Crystal & Space group & System & observed & Functional & Remark & Result \\
\hline
beta-cristobalite SiO2 & I-42d & +3% biaxial strain in the (001) plane & unstrained SiO2 (P3221): volume 12.58 Å³/atom (298 K, diffraction) & BKS (force field) & doubtful: it relaxed to a cell whose proportions differ from the given one's by over 8% & V/N 17.1 A^3/atom \\
Lu & P63/mmc & - & - & PBEsol & - & density of states within about 0.2 eV of the Fermi energy 1.634 states/eV per atom; mean Fermi velocity ⟨v$_F$⟩ 3.053 10⁵ m/s; direction-averaged ω$_p$ 4.385 eV; intraband plasma energy for polarisation parallel to the basal plane 3.714 eV; Drude plasma energy ħω_p along the c axis 5.486 eV; ⟨ρλ⟩ (orientational average) 9.428 10⁻¹⁶ Ω m² \\
NaLi7Se4 & P-43m & - & - & PBEsol & - & CBM effective mass 0.40 m₀ \\
rock salt BaS & - & - & - & PBEsol & - & G$_{VRH}$ 26.51 GPa; Young's modulus (Voigt–Reuss–Hill average) 66.83 GPa; second-order elastic constant C$_{11}$ 105.9 GPa; second-order elastic constant C$_{12}$ 16.89 GPa; second-order elastic constant C$_{44}$ 18.48 GPa \\